Computed values

* BiO2 (space group C2/c, monoclinic): r²SCAN+D4 (remark: without LO-TO splitting) ω_max(Γ) 661 cm⁻¹
* chalcopyrite CuGaTe2 (space group I-42d, tetragonal), +3% uniaxial strain along [100]: PBEsol (remark: without LO-TO splitting) ω_max(Γ) 203 cm⁻¹
* MgV2Cl6 (space group C2/m, monoclinic): r²SCAN+D3(BJ) (remark: not the ground state; doubtful) conduction-band effective mass 1.95 m₀
* TaNiCo2Cu2 (space group Imm2, orthorhombic): optB88-vdW density of states N(E) averaged over approximately E_F ± 0.4 eV 0.956 states/eV per atom, spin polarization near E_F -28.68 %, maximum site-projected spin moment 0.736 μ_B, alloy formation enthalpy from the F-43m parent compounds TaNiCu4 and TaNiCo4 40.53 meV per atom
* CaO, -1.6% uniaxial strain along [110]: TPSSh calculated E_g 4.6 eV; vs measured: unstrained CaO (Fm-3m): band gap = 6.9 eV (direct, optical)
* KNaH4N2 (space group Pm): HSE06 conduction-band effective mass 0.46 m₀
* CaGaInS4 (space group P4/nbm, tetragonal): r2SCAN lowest ω_opt(Γ) (< 0 if imaginary) 40.28 cm⁻¹, direction-averaged optical dielectric constant 5.412, long-wavelength index of refraction (isotropic average) 2.326, Δn (n_e − n_o) 0.279
* In3GaAl2As6 (space group P3m1, trigonal): PET-MAD-S 1.6+D3(BJ) (machine-learned potential) (remark: without LO-TO splitting) ω_max(Γ) 379 cm⁻¹
* Sr7CaN4 (space group R3m, rhombohedral): r2SCAN (remark: without LO-TO splitting) ω_max(Γ) 423 cm⁻¹
* Sn3SSe2 (space group C2/c, monoclinic): PBEsol isotropic shear modulus μ (Hill approximation) 31.16 GPa, VRH Young's modulus 79.11 GPa, ν_H 0.269, isotropic aggregate V_P 4.073 km/s, isotropic aggregate V_S 2.288 km/s, Debye temperature (elastic) 257.9 K
* δ-WC, -1.5% biaxial strain in the (11-20) plane: OFR2 volume per atom 10 Å3/atom; vs measured: unstrained WC (P-6m2): volume = 10.38 Å³/atom (diffraction)
* MgSnO3 (space group R32, rhombohedral): HSE06 formation enthalpy -2.2 eV per atom